DFT results

CuYSeS (P3m1) by DD-r2SCANH with spin-orbit coupling → calculated band gap 2.23 eV
RuSr24Si8O7 (P-1) by DFT-HSE06 → calculated band gap 0.81 eV
TaSbO4 (Pnna) by DFT-r2SCAN → calculated band gap 3.43 eV; vs measured: TaSbO4 (Pna21): band gap 3.7 eV (powder, diffuse reflectance)
W6PoSe6S5 (P31m) by DFT-HSE06 → calculated band gap 1.36 eV